First-principles data

rVV10 predicts that Ge₅H₁₀N₂Te₂ [C2/c] (external pressure of 6 GPa) has an average volume per atom of 13 Å³ per atom.
revTPSS gives silver(I) metaphosphate [R-3] an effective mass of electrons of 0.39 mₑ.
PET-OMAD-S (machine-learned potential) predicts that Sb4As2SeS2 [P1] (Cm order) has a total-energy difference E − E(ordered C2/m) of -6.190 meV/atom.
PET-OMat-S (machine-learned potential) gives Cs₃RbRhO₄ [Cm] (+1.8% shear, axes [010] and [100]) a total energy per atom referenced to zero strain of 0.154 meV/atom and a shear stress component of 0.114 GPa.
HSE06 predicts that NaCa₂BiO₅ [Immm] (remark: doubtful: two programs disagree under PBEsol) has a calculated energy band gap of 2.9 eV.
BEEF-vdW gives Sc₆Sn₂C [P-3m1] an average volume per atom of 21 Å³ per atom.
PBEsol gives Pb₃ZrTiRuO₉ [Amm2] (under biaxial strain of +2.4% in the (100) plane) (remark: doubtful: the k-mesh, or the interpolation on it, may be too coarse) a net spin moment of 0.1 μB/atom.
r²SCAN predicts that TaIr3Al2 [P63/mmc] has an E_f of -0.8 eV per atom.
rVV10 predicts that C₁₀H₂₀N₆NiO₈S₂ [P-1] (external pressure of 1 GPa) has an average volume per atom of 9 Å³ per atom. When C10H20N6NiO8S2 (P-1) at ambient pressure is measured, the volume is 9.36 Å³/atom (293 K, diffraction).
LDA (VWN) predicts that Hf₄BC₃ [Pm-3m] (+1.6% uniaxial strain parallel to [111]) has a DOS within ~0.2 eV of E_F of 0.269 states/eV per atom.
PBEsol predicts that Co6BSiGe [P-6] (no spin) has an average volume per atom of 10 Å³ per atom.
MACE-MPA-0 (machine-learned potential) predicts that TaCo₃ [I4/mmm] has a second-order elastic constant C44 of 125.1 GPa, a ν_H of 0.309, a polycrystalline longitudinal elastic wave velocity v_l of 5.367 km s⁻¹, an aggregate shear-wave velocity V_S of 2.823 km s⁻¹ and an elastic-constant Debye temperature T_D of 407.2 K.
r²SCAN+D3(BJ) gives BiSF [P6₃mc] a bulk modulus B of 58 GPa.
PBEsol gives LiSc2BiO6 [R3] (R3 order with 75% unlike pairs) an average volume per atom of 12 Å³ per atom.
TPSS predicts that tantalum diboride [R-3m] has a DOS within ~0.2 eV of E_F of 0.106 states/eV per atom.
PBEsol gives ordered Cd₀.₆₂₅Hg₀.₃₇₅Se₀.₇₅Te₀.₂₅ [R3m] (+0.75% uniaxial strain parallel to [1-100]) a total energy per atom referenced to zero strain of 0.157 meV/atom and a uniaxial stress (tension positive) of 0.261 GPa.